First-principles data

## Au<sub>3</sub>Pt (space group No. 47)
r²SCAN results
cell volume per atom: 16.9 A^3/atom

## CdGeP<sub>2</sub> chalcopyrite
GGA-PBEsol results
cell volume per atom: 22.1 A^3/atom
experiment: volume 22.15 Å³/atom (diffraction)

## ordered Sn<sub>0.25</sub>Si<sub>0.25</sub>Ge<sub>0.5</sub> (space group No. 42)
r²SCAN results
cell volume per atom: 26.3 A^3/atom

## MoHfS<sub>3</sub>Te (space group No. 156)
r²SCAN+D3(BJ) results
cell volume per atom: 21.3 A^3/atom

## HgAsP (space group R3m)
GGA-PBEsol results
cell volume per atom: 23.9 A^3/atom

## NbRuZn2 (space group P4/mmm)
SCAN results
cell volume per atom: 14.6 A^3/atom

## Zn2STe (space group R3m)
PET-OMat-S (machine-learned potential) results
cell volume per atom: 24.7 A^3/atom

## In2GaP2Sb (space group P3m1)
HSE results
cell volume per atom: 26.8 A^3/atom